Computed values

ordered W<sub>0.25</sub>Mo<sub>0.75</sub>Se<sub>2</sub> (Pmm2, orthorhombic), [100] axis strained uniaxially by +1.5% by GFN1-xTB (tight binding) (remark: doubtful: it relaxed to a cell whose proportions differ from the given one's by over 8%) -> calculated VBM–CBM gap 1.0 eV
TaCrC2 (P-6m2), at 10 GPa by GGA-PBE -> calculated VBM–CBM gap 0.0 eV
N<sub>5</sub>Sc<sub>4</sub>Y (R-3m, rhombohedral), +1.6% (10-10) biaxial strain by GGA-PBE -> calculated VBM–CBM gap 0.0 eV
LiScTe<sub>4</sub> (P2<sub>1</sub>/c, monoclinic) by HSE -> calculated VBM–CBM gap 0.6 eV
ordered In<sub>0.4</sub>Ga<sub>0.2</sub>Al<sub>0.4</sub>As (R3m, rhombohedral), cell parameters taken from In<sub>2</sub>GaAl<sub>2</sub>P<sub>5</sub> by PBEsol+D3 -> calculated VBM–CBM gap 0.8 eV
ordered In<sub>0.5</sub>Ga<sub>0.5</sub>N (Cm, monoclinic) by HSE06@PBE -> calculated VBM–CBM gap 1.3 eV; vs experiment: In0.5Ga0.5N (alloy, wurtzite, P63mc): band gap = 1.75 eV (film, 295 K, optical absorption)
PtSi<sub>2</sub>Ti (Pmma, orthorhombic) by r2SCAN+rVV10 -> calculated VBM–CBM gap 0.0 eV
hexagonal GeSb<sub>4</sub>Te<sub>7</sub> (P-3m1, trigonal), uniaxial strain ∥ [0001]: +1%, transverse dimensions constant by HSE06@PBE (remark: doubtful: the step to a band edge, which was taken from another method's bands, may not hold here) -> calculated VBM–CBM gap 0.3 eV; vs experiment: GeSb4Te7 (amorphous): optical gap = 0.5 eV (film, optical transmission)
Se<sub>2</sub>Zr (P4<sub>2</sub>/nmc, tetragonal) by HSE -> calculated VBM–CBM gap 1.1 eV; vs experiment: Se2Zr (1T, P-3m1): band gap = 1.1 eV
Al<sub>2</sub>BGaInP<sub>5</sub> (R3m, rhombohedral) by optB88-vdW -> calculated VBM–CBM gap 0.2 eV
ordered Sn<sub>0.5</sub>Ge<sub>1.5</sub>SiN<sub>4</sub> (Pm, monoclinic), [100] axis strained uniaxially by -1.5% by HSE06@PBE -> calculated VBM–CBM gap 3.6 eV
Te<sub>4</sub>V<sub>3</sub> (C2/m, monoclinic) by PBE+rVV10L -> calculated VBM–CBM gap 0.0 eV
AgLa<sub>3</sub>S<sub>7</sub>Si (P6<sub>3</sub>, hexagonal), [0001] axis strained uniaxially by -1.5% by GGA-PBEsol -> calculated VBM–CBM gap 1.8 eV
rock-salt FK, +0.8% (001) biaxial strain by GW (G0W0@LDA) -> calculated VBM–CBM gap 10.1 eV; vs experiment: unstrained FK (rocksalt, Fm-3m): band gap = 10.9 eV (80 K, direct, Γ15(3/2)-Γ1 interband threshold, optical absorption)
AlN<sub>3</sub>ScY (P3m1, trigonal) by PBE0 -> calculated VBM–CBM gap 2.1 eV
AlN (P-6m2) by HSE06@PBE -> calculated VBM–CBM gap 1.3 eV; vs experiment: AlN (phase not stated): band gap = 6.2 eV (298 K, second group's measurement, ±0.1 eV, optical absorption)